First-principles data

crystal & space group & case & theory & remark & calculated band gap [eV] & experimental value \\
\hline
B$_{2}$NP & #115 & - & PBEsol+D3 & - & 0.26 & - \\
Pb$_{8}$S$_{2}$Se$_{3}$Te$_{3}$ & #25 & -1% uniaxial strain along [001] & HSE06@PBE & - & 0.71 & - \\
Ga$_{4}$SbP$_{4}$As & #160 & on the lattice of Ga4AlP4As & r2SCAN & - & 0.00 & - \\
ZnTe (zinc telluride) & - & +1.6% biaxial strain in the (001) plane & HSE06 & - & 1.81 & unstrained ZnTe (F-43m): band gap 2.26 eV (298 K) \\
Cu$_{4}$Zn$_{4}$AsP$_{3}$ & #215 & +1.5% biaxial strain in the (001) plane & PBE & - & 0.00 & - \\
TaMo intermetallic & #65 & +0.8% biaxial strain in the (001) plane & PBEsol & - & 0.00 & - \\
In$_{2}$AlSb$_{3}$ (indium aluminum antimonide) & #44 & - & HSE06@PBE & - & 0.88 & - \\
Al$_{6}$P$_{5}$As & #146 & on the lattice of Ga6P5As & HSE06@PBE & - & 2.62 & - \\
CdHgS2 & R3m & +1% uniaxial strain along [11-20] & WC & - & 0.30 & - \\
Y$_{3}$BiO$_{4}$Se$_{2}$ & #38 & +1% biaxial strain in the (010) plane & PBE0@PBE & doubtful: the k-points may have missed a band edge, or a crossing of bands & 3.28 & - \\
ZnPbCl$_{6}$ (zinc lead chloride) & - & ultrathin sheet & HSE06@PBE & - & 3.02 & - \\
In2TeN & R-3m & - & r2SCAN & - & 0.00 & - \\
MnCoNi$_{2}$ intermetallic & #47 & +1% uniaxial strain along [001], other dimensions held & r2SCAN & - & 0.00 & - \\
BaSrHfTiO6 & Pmmm & -0.75% uniaxial strain along [001] & r2SCAN & - & 2.70 & - \\
high tridymite (SiO$_{2}$) & - & +2% biaxial strain in the (0001) plane & LAK & - & 5.48 & unstrained SiO2 (amorphous, fused silica): band gap 9.0 eV (298 K) \\
YSc$_{4}$InN$_{6}$ (yttrium scandium indium nitride) & #8 & - & HSE06 & - & 1.61 & - \\
RuCoNi$_{3}$Al$_{5}$ intermetallic & #38 & +3% uniaxial strain along [010], other dimensions held & LDA & - & 0.00 & - \\
Hf3N4 & Fd-3m & - & PBE0 & - & 2.61 & Hf3N4 (I-43d): band gap 1.8 eV (at an unstated temperature, by x-ray absorption and emission) \\
In$_{3}$SbS$_{3}$ & #161 & on the lattice of Ag3SbS3 & HSE06@PBE & - & 1.32 & - \\
strontiofluorite (SrF$_{2}$) & - & - & HSE06 & - & 8.88 & - \\
InSb$_{3}$S$_{6}$ & #160 & +4.5% shear strain between [11-20] and [1-100] & vdW-DF-C09 & - & 0.37 & - \\
W2MoReS8 & P3m1 & -0.8% biaxial strain in the (0001) plane & PBE+D3(BJ) & - & 0.00 & - \\
InGaAl2N4 & I-4 & at 2.5 GPa & GW (G0W0@PBE) & - & 3.38 & - \\
InAl$_{3}$O$_{6}$ (indium aluminum oxide) & #146 & +1.5% biaxial strain in the (10-10) plane & HSE06@PBE & - & 5.26 & - \\